Compound, Symmetry, System, expt., Functional, Remark, Result
trigonal In7GaTe3Se5, "P3m1, trigonal", (0001) plane strained biaxially by +1.5%, -, HSE06+D3, -, lattice constant a 4.166 Å; lattice constant c 34.60 Å; density 5.273 g/cm³; mean distance to the nearest neighbour 2.706 Å; shortest distance from Ga to its first shell of neighbours 2.595 Å; longest distance from Ga to its first shell of neighbours 2.636 Å
tetragonal RhNi6Cu, "P4/mmm, tetragonal", -, -, DFT-PBEsol, -, net magnetic moment 0.52 μB/atom
cubic NaTaF6, "Fm-3m, cubic", (111) plane strained biaxially by +1%, -, DFT-HSE06, -, "computed smallest direct gap 8.593 eV; energy relative to the unstrained cell 0.056 meV/atom; mean in-plane stress, positive in tension 0.219 GPa"
SnGeCSi5, P222, +1.5% uniaxial strain along [001], -, DFT-PBEsol, -, computed band gap 0.00 eV
monoclinic Fe2Co2Cu5Au3, "Cm, monoclinic", (001) plane strained biaxially by -0.5%, -, HSE12s, -, net magnetic moment 0.94 μB/atom
cubic PbZrO3, -, -, "PbZrO3 (Pbam): volume 14.27 Å³/atom (100 K, diffraction)", MACE-MPA-0 (machine-learned potential), -, volume 14.9 Å³/atom
orthorhombic CoFe3PdNi3, "Imm2, orthorhombic", -, -, SevenNet-l3i5 (machine-learned potential), -, formation energy -0.04 eV/atom
L12 TaCo3, Pm-3m, -, volume 12.36 Å³/atom (diffraction), DFT-r2SCAN, -, volume 11.7 Å³/atom
triclinic Pb5GeO8, "P-1, triclinic", -, -, DFT-HSE06, -, computed smallest direct gap 3.433 eV
WTeO6, P-3, -, -, HLE17, -, median energy of the optical transitions 4.226 eV
orthorhombic BaFePtP2, "F222, orthorhombic", -1.5% [110] uniaxial strain, -, TM, -, net magnetic moment 0.00 μB/atom
triclinic C8H12N4, "P-1, triclinic", -, -, HSE06+D3(BJ), -, computed smallest direct gap 4.949 eV
cubic IrRu3, "Pm-3m, cubic", -, -, SevenNet-l3i5 (machine-learned potential), -, volume 14.2 Å³/atom
monoclinic Cu2TiS3, "Cc, monoclinic", -, -, DFT-HSE06, -, computed smallest direct gap 1.542 eV
tetragonal V2CrMo, "P4/mmm, tetragonal", lattice parameters set to V2CrMn values, -, DFT-PBEsol, -, transverse speed of sound in a polycrystal 3.538 km/s; elastic Debye temperature 523.0 K
orthorhombic ErFeC2, "Amm2, orthorhombic", -, -, DFT-r2SCAN, doubtful, volume 12.1 Å³/atom